* trigonal GeSi$_5$C$_6$ (space group P3m1): PET-OMAD-S (machine-learned potential) cell volume per atom 10.6 Å3/atom
* CsCl-type InSe (space group Pm$\bar{3}$m): PET-MAD-S 1.6 (machine-learned potential) cell volume per atom 23.3 Å3/atom
* trigonal TaW$_2$Mo$_3$C$_6$ (space group P3m1), under biaxial strain of +0.75% in the (0001) plane: PET-MAD-S 1.6 (machine-learned potential) cell volume per atom 10.8 Å3/atom
* orthorhombic LaPb$_2$TaO$_6$ (space group Pmm2): r2SCAN meta-GGA cell volume per atom 17.4 Å3/atom
* Pd: DFT (PBEsol) cell volume per atom 14.6 Å3/atom [experiment: volume 14.71 Å³/atom (diffraction)]
* Cd3WS6 (space group Fm-3m): PET-OMAD-S (machine-learned potential) cell volume per atom 22.8 Å3/atom
* trigonal TiSn$_2$S$_5$Se (space group P3m1): PBE+D3(BJ) cell volume per atom 21.7 Å3/atom
* orthorhombic ordered ZnSe$_{0.6}$Te$_{0.4}$ (space group Imm2), uniaxial [001] strain of +2%: Stillinger-Weber (force field) cell volume per atom 25.2 Å3/atom
* trigonal TiMo$_2$TaS$_8$ (space group P3m1): PBE+D3(BJ) cell volume per atom 17.9 Å3/atom
* trigonal ordered W$_{0.5}$Mo$_{0.5}$N (space group P3m1), under biaxial strain of -1% in the (10$\bar{1}$0) plane: DFT (PBEsol) cell volume per atom 9.8 Å3/atom
* PtNi5Al2 (space group R-3m), at 6 GPa: MACE-MPA-0 (machine-learned potential) cell volume per atom 11.7 Å3/atom
* rhombohedral MgZn$_2$O$_3$ (space group R3): revTPSS cell volume per atom 12.0 Å3/atom